DFT results

crystal	space group	case	method	average volume per atom [A^3/atom]	lab value
CoFe	R-3m	-1.5% uniaxial strain along [0001]	PBEsol	10.8	unstrained CoFe (Pm-3m): volume = 11.66 Å³/atom (diffraction)
ZrWSn2Se4S4	C2/m	+0.75% biaxial strain in the (100) plane	revPBE	27.6	-
Ba2Sr2MoRuO8	Amm2	+1% biaxial strain in the (001) plane	PBE	15.1	-
Pt3NiGeSi3	Pm	-	PET-OMat-S (machine-learned potential)	14.9	-
TiZr3O8	I4/mmm	at 2 GPa	rigid-ion Morse (force field)	10.7	-
WAs2	I4/mmm	-	PBE	19.0	-
MgCuO2	P21/m	-	r²SCAN	9.8	-
RbMg2AsSe	I-4m2	-	r2SCAN+D3(BJ)	31.4	-